Simulation summary

Crystal & Space group & Case & measured & Theory & Remark & Calculated band gap E$_g$ [eV] \\
\hline
GeBiSb$_3$S$_7$ & P3m1, #156 & under 2 GPa pressure & - & PBE0@PBE & doubtful: the step to a band edge, which was taken from another method's bands, may not hold here & 1.10 \\
TiSi$_2$O$_6$ & C222, #21 & - & - & PBE0 & - & 6.57 \\
alpha-aluminum oxide & - & - & band gap = 8.8 eV (α (sapphire)) & DFT (PBE) & - & 5.85 \\
ordered GaTe$_{0.5}$Se$_{0.5}$ & P$\bar{6}$m2, #187 & under 8 GPa pressure & GaTe0.5Se0.5 (alloy, monoclinic, C2/m): band gap = 1.8 eV (nanostructure, photoluminescence) & PBE+D3(BJ) & doubtful: the gap is so narrow that the bands may be crossed or inverted & 0.07 \\
Pb$_2$SeCTe$_5$ & P3m1, #156 & - & - & DFT (PBE) & - & 0.00 \\
ordered Ge$_{0.5}$Si$_{0.5}$O$_2$ & P2$_1$, #4 & uniaxial strain ε = -1.5% along [100] & - & HSE06@PBE & - & 6.11 \\
SnBiSbTe$_4$ & - & atomically thin sheet & - & PBE0@PBE & - & 1.44 \\
Ti2SeS & P-6m2 & - & - & PBEsol+SOC & - & 0.00 \\
PbCaTiSnO$_6$ & I$\bar{4}$, #82 & - & - & DFT (PBE) & - & 2.47 \\
GeSb2Se4 & I-4m2 & at 0.5 GPa & - & HSE03 & doubtful: the step to a band edge, which was taken from another method's bands, may not hold here & 0.00 \\
CrZrCN & P4/mmm, #123 & - & - & HSE06 hybrid DFT & - & 0.00 \\
Cs$_2$LiGaH$_4$F$_2$ & C2/m, #12 & uniaxial strain ε = -2% along [001] & - & HSE06@PBE & - & 3.57 \\
Ga4Sb3P & P-43m & - & - & DFT-LDA & - & 0.00 \\
Cr$_3$NiBi$_4$ & P$\bar{3}$m1, #164 & - & - & LAK & - & 0.00 \\
PbAs$_2$S$_4$ & Pnma, #62 & - & - & HSE06@PBE & - & 1.40 \\
LiBaBi & P$\bar{6}$2m, #189 & - & - & PBE+D3 & - & 0.47 \\